First-principles data

α-BeO / RPBE / clamped-ion dielectric permittivity ε(∞): 3.10; vs measured: electronic permittivity = 3 (optical dielectric constant)
hexagonal InGaO3 (P63/mmc) / vdW-DF3-opt2 / unit cell dimension a: 3.342 angstrom / unit cell dimension c: 12.128 angstrom; vs measured: a = 3.31, c = 12.039 Å (database record of J. Inorg. Nucl. Chem. 30)